DFT (LDA) predicts that Hf₃Zr₃RuBi₂ (#189) has a volume of 21.2 Å³ per atom. SevenNet-l3i5+D3(BJ) (machine-learned potential) predicts that GaAlPAs (#25) has a volume of 21.4 Å³ per atom. MACE-MPA-0+D3(BJ) (machine-learned potential) predicts that orthorhombic SiS₂ (+2% uniaxial strain along [001]) has a volume of 24.5 Å³ per atom. Measurements on unstrained SiS2 (Ibam) find a volume of 24.96 Å³/atom (diffraction). DFT (r2SCAN) predicts that Mg2SnCdTe4 (C2/m) has a volume of 28.3 Å³ per atom. PET-OMat-S (machine-learned potential) gives Ta3N5 (Cmcm) a volume of 13.0 Å³ per atom. When it is measured, the volume is 12.73 Å³/atom (diffraction). DFT (LDA) gives Na2BePbP2 (P3m1) (-3% biaxial strain in the (0001) plane) a volume of 19.8 Å³ per atom. PET-OMat-S (machine-learned potential) predicts that Y₂BiTe (#227) has a volume of 30.6 Å³ per atom. hybrid DFT (HSE06) predicts that AgAu₅Cu (#44) has a volume of 16.9 Å³ per atom. DFT-PBEsol gives Ba₂NiPtRu₂Ge₄ (#115) a volume of 20.4 Å³ per atom. DFT-PBEsol gives CaRhN (#131) a volume of 15.7 Å³ per atom. DFT-PBEsol predicts that ScPd4ZnGa2 (P4/mmm) (P4/mmm order with 67% unlike pairs) has a volume of 14.8 Å³ per atom. PET-MAD-S 1.6+D3(BJ) (machine-learned potential) gives TiSSe (#24) a volume of 26.3 Å³ per atom. MACE-MPA-0 (machine-learned potential) gives Cr₄Fe₂PtNi₃ (#99) a volume of 12.1 Å³ per atom. MACE-MPA-0 (machine-learned potential) gives MnGa2Se4 (I-4) (-0.5% uniaxial strain along [001]) a volume of 25.7 Å³ per atom. In the lab, unstrained MnGa2Se4 (I-4) shows a volume of 24.76 Å³/atom (diffraction). DFT-PBEsol gives CaPt2AlSi (P4/nmm) a volume of 17.7 Å³ per atom. hybrid DFT (HSE06) gives scheelite-type CaMoO₄ (at 2 GPa) a volume of 12.8 Å³ per atom. In experiments on CaMoO4 (I41/a) at ambient pressure, the volume is 12.98 Å³/atom (diffraction). DFT-PBEsol predicts that face-centered cubic Al has a volume of 16.1 Å³ per atom. As measured, Al (Fm-3m) has a volume of 16.60 Å³/atom (diffraction). MACE-MPA-0 (machine-learned potential) predicts that Cr₃C₂ (#62) has a volume of 8.6 Å³ per atom. In the lab, Cr3C2 (Pnma) shows a volume of 8.98 Å³/atom (diffraction). HSE06+D3 predicts that PbZnTe₂ (#160) has a volume of 35.1 Å³ per atom. PBEsol+D3(BJ) predicts that C₂H₆N₁₀S₂ (#2) has a volume of 10.2 Å³ per atom. DFT-PBEsol gives LiNi₅ (#189) a volume of 10.4 Å³ per atom. DFT-PBEsol gives Cu₂CoHfSe₄ (#121) a volume of 21.6 Å³ per atom. DFT-PBEsol gives YFeIn (#12) (at 8 GPa) a volume of 18.8 Å³ per atom. PET-OMAD-S (machine-learned potential) gives YTiZrIr₂ (#119) a volume of 20.2 Å³ per atom. hybrid DFT (HSE06) predicts that Sr10N4SeS3 (P1) has a volume of 25.4 Å³ per atom. hybrid DFT (HSE06) gives BeZnSnGeP₄ (#39) a volume of 20.0 Å³ per atom. MEAM (force field) predicts that Rh (#225) (-1.2% uniaxial strain along [111]) has a volume of 13.6 Å³ per atom. In experiments on unstrained Rh (Fm-3m), the volume is 13.75 Å³/atom (diffraction). PET-MAD-S 1.6 (machine-learned potential) gives Cu₂ZnSnS₃Se (#9) a volume of 20.8 Å³ per atom. hybrid DFT (HSE06) gives CaOF (#12) (+1.2% biaxial strain in the (001) plane) a volume of 13.4 Å³ per atom. SevenNet-0 (machine-learned potential) predicts that Y₂Pt₄ZnGa₃ (#115) (-2.4% uniaxial strain along [110]) has a volume of 18.5 Å³ per atom. DFT-PBEsol predicts that Mg2CdSe2Te (Cmc21) has a volume of 28.8 Å³ per atom. DFT-PBEsol gives LaBi4ScO9 (Cm) a volume of 15.2 Å³ per atom.